Calculated properties

t-HfO2(100) surface, 8.9 Å film; r2SCAN; surface energy: 1.72 J/m2
fcc Ir, point defect C_i^×, 27-atom cell; r2SCAN; largest shift of a host atom: 0.112 Å
cubic PdSe2; PBEsol; volume: 19.9 Å³/atom; vs measured: PdSe2 (Pbca): volume = 21.20 Å³/atom (diffraction)
1T-SnSe2 (P-3m1), sheet, 1 layer; PBEsol+D3(BJ); electron affinity: 5.24 eV; vs measured: SnSe2 (P-3m1): electron affinity = 5.18 eV (n-type)
Li2NbBiO6(11-20) surface (R-3), 7.8 Å film; MACE-MPA-0+D3(BJ) (machine-learned potential); surface energy: 1.04 J/m2
Zr4CN3 (Pmmm), point defect N_i^×, 32-atom cell; PBE; density of states within about 0.4 eV of the Fermi level: 0.282 states/eV per atom
Ta2O5 (Cmmm), point defect V_Ta^×, 28-atom cell; PBE; mean outward shift of the defect site's first shell of neighbours: -0.081 Å; largest shift of a host atom: 1.290 Å
Hf4Al2CN (P-3m1), neutral Al interstitial, 32-atom cell, from the pure elements; PBE (remark: doubtful: it includes the strain energy of another functional's geometry); defect formation energy: 0.57 eV
delta′-Ti2N (I41/amd), neutral H interstitial, 30-atom cell; PBE; largest shift of a host atom: 0.023 Å
Ge2Si(100) surface (Pmn2_1), 4.0 Å film, hydrogen-capped; HSE06; ionization energy: 5.48 eV
beta-PbO (Pbcm), atomically thin sheet, 1 layer; rVV10; hole mass (harmonic mean over directions): 1.306 m_e
ScAlO3 (R32), point defect Si_Al, 1 in 8; SevenNet-0 (machine-learned potential); substitution energy: 1.90 eV
α′-Ag3In (Pm-3m), (111) surface, 4.9 Å film; PBE (remark: doubtful); density of states within about 0.2 eV of the Fermi level: 0.321 states/eV per atom
RhCo (R-3m), (11-20) surface, 4.0 Å film; PBE; surface energy: 2.23 J/m2
InGa3As4 (P-43m), neutral As vacancy, 32-atom cell, from the pure elements; LDA (remark: doubtful: it includes the strain energy of another functional's geometry); defect formation energy: 2.99 eV
WO3 (P-421m), N substituting for O (next to 1 W), 4.17% N; HSE06; net spin moment of the cell: 1 μB; largest spin moment on one atom: 0.540 μB
karrooite (MgTi2O5), (001) facet, 15.0 Å film; rigid-ion Morse (force field); surface energy: 1.41 J/m2
RuRh(100) surface (C2), 9.1 Å film; r2SCAN (remark: doubtful: it includes the strain energy of another functional's geometry); surface energy: 2.91 J/m2
SnPt2S6 (P-31m), atomically thin sheet, 1 layer; optB88-vdW; electron affinity: 4.72 eV
WSSe (P-3m1); PBE+D3(BJ); lattice constant a: 3.214 Å; lattice constant c: 12.46 Å
CdH2O2 (P-3m1), atomically thin sheet, 2 layers; r2SCAN; electron affinity: 1.94 eV
GeSi3C3Sn(11-20) surface (P3m1), 8.5 Å film; PBE; density of states within about 0.2 eV of the Fermi level: 0.301 states/eV per atom
beta-InGaO3; PBE; calculated smallest direct gap: 1.654 eV; vs measured: band gap = 3.3 eV (β-Ga2O3 type, approximate)
Zr2GeSiO8 (I-4), point defect Ge_Zr^× (site 2 of 2), 24-atom cell; PBE; mean outward shift of the defect site's first shell of neighbours: -0.033 Å; largest shift of a host atom: 0.100 Å